DFT results

With rev-vdW-DF2, we obtain for Sb2S2Se in R-3m a volume of 25.2 Å³ per atom.

Calculations on C6H14N8NiO2 in P21/c (at 8 GPa) with r²SCAN+rVV10 yield a volume of 6.9 Å³ per atom. When C6H14N8NiO2 (P21/c) at ambient pressure is measured, the volume is 8.97 Å³/atom (100 K, diffraction).

Calculations on MgY2 in I4/mmm with optB86b-vdW yield a volume of 28.4 Å³ per atom.

With HSE, we obtain for CrV3P4 in Pm (-1% biaxial strain in the (001) plane) a volume of 12.4 Å³ per atom.

Calculations on Ag2Zn5Al in Pbam with SevenNet-l3i5 (machine-learned potential) yield a volume of 16.0 Å³ per atom.

With r²SCAN, we obtain for Ti4CoCu in P4/mmm (+0.5% biaxial strain in the (110) plane) a volume of 14.9 Å³ per atom.

Calculations on ScPt5As in P4/mmm with MACE-MPA-0 (machine-learned potential) yield a volume of 16.5 Å³ per atom.

Calculations on Sr4Te3 in R-3m (-0.8% uniaxial strain along [1-100]) with MACE-MPA-0+D3(BJ) (machine-learned potential) yield a volume of 40.0 Å³ per atom.

Calculations on ZnGeP2 in Pmn21 with SevenNet-l3i5 (machine-learned potential) yield a volume of 20.7 Å³ per atom. In the lab, ZnGeP2 (I-42d) shows a volume of 20.05 Å³/atom (diffraction).

Calculations on ZnGa2SeTe3 in C2 with HSE yield a volume of 29.2 Å³ per atom.

Calculations on WTa5Al2 in P-4m2 with HSEsol yield a volume of 16.7 Å³ per atom.

Calculations on BaSrTe2O8 in P-3m1 with r²SCAN yield a volume of 20.6 Å³ per atom.

With rev-vdW-DF2, we obtain for SnSe2 in R-3m (+3% uniaxial strain along [11-20]) a volume of 27.1 Å³ per atom. As measured, unstrained SnSe2 (P-3m1) has a volume of 25.74 Å³/atom (diffraction).

With GGA-PBEsol, we obtain for Fe2CoNiB4 in Amm2 (+0.5% biaxial strain in the (010) plane) a volume of 7.7 Å³ per atom.

Calculations on YAgSe2 in C2/m (-3% biaxial strain in the (100) plane) with PET-MAD-S 1.6 (machine-learned potential) yield a volume of 25.2 Å³ per atom.

Calculations on GeSi7 in R-3m (+1.6% biaxial strain in the (0001) plane) with HSE yield a volume of 22.2 Å³ per atom.

With HSE, we obtain for rutile SnO2 (-1.5% biaxial strain in the (100) plane) a volume of 11.9 Å³ per atom. In the lab, unstrained SnO2 (P42/mnm) shows a volume of 11.91 Å³/atom (diffraction).

Calculations on 4H-SiC (started as P63mc (form 1)) with GGA-PBEsol yield a volume of 10.4 Å³ per atom. Experimentally, SiC (R3m) has a volume of 10.33 Å³/atom (diffraction).

Calculations on Si2CGe in Pmc21 (-1.5% biaxial strain in the (100) plane) with r²SCAN yield a volume of 14.6 Å³ per atom.

With GGA-PBEsol, we obtain for Ba2CoZnN2 in Pmmm a volume of 18.9 Å³ per atom.

Calculations on C8H6F3NO in P-1 with rVV10 (remark: doubtful: two programs disagree under rVV10) yield a volume of 9.7 Å³ per atom. Experiment gives C8H6F3NO (P-1) a volume of 10.30 Å³/atom (150 K, diffraction).

Calculations on Ti2WMoCo8 in P3m1 with r²SCAN+rVV10 (remark: doubtful) yield a volume of 12.2 Å³ per atom.

Calculations on NiRhPdGa in F-43m (+1% biaxial strain in the (001) plane) with LDA yield a volume of 12.7 Å³ per atom.

Calculations on TlCuTiS3 in P21/m with HSE yield a volume of 20.8 Å³ per atom.

With r²SCAN, we obtain for Bi2TeO6 in Cmce (-2% biaxial strain in the (100) plane) a volume of 13.1 Å³ per atom.

Calculations on TiO2 in P41212 with rigid-ion Morse (force field) yield a volume of 23.3 Å³ per atom. In the lab, TiO2 (P42/mnm) shows a volume of 10.38 Å³/atom (diffraction).

Calculations on InGeBi in Pnma with MACE-MPA-0 (machine-learned potential) yield a volume of 26.7 Å³ per atom.

Calculations on CoAgInBi in Pmn21 (-0.75% uniaxial strain along [100]) with GGA-PBEsol yield a volume of 19.8 Å³ per atom.

With PET-OMat-S (machine-learned potential), we obtain for FeCo2B in Pnma (+2.4% biaxial strain in the (010) plane) a volume of 9.8 Å³ per atom.

With PET-OMAD-S+D3(BJ) (machine-learned potential), we obtain for AgCN in R3m (-0.5% biaxial strain in the (11-20) plane) (remark: doubtful: it relaxed to a cell whose proportions differ from the given one's by over 8%) a volume of 15.9 Å³ per atom.

Calculations on LuInCl6 in C2/c with rev-vdW-DF2 yield a volume of 27.4 Å³ per atom.

With PET-OMat-S (machine-learned potential), we obtain for MnAlSi in P4/nmm a volume of 13.9 Å³ per atom.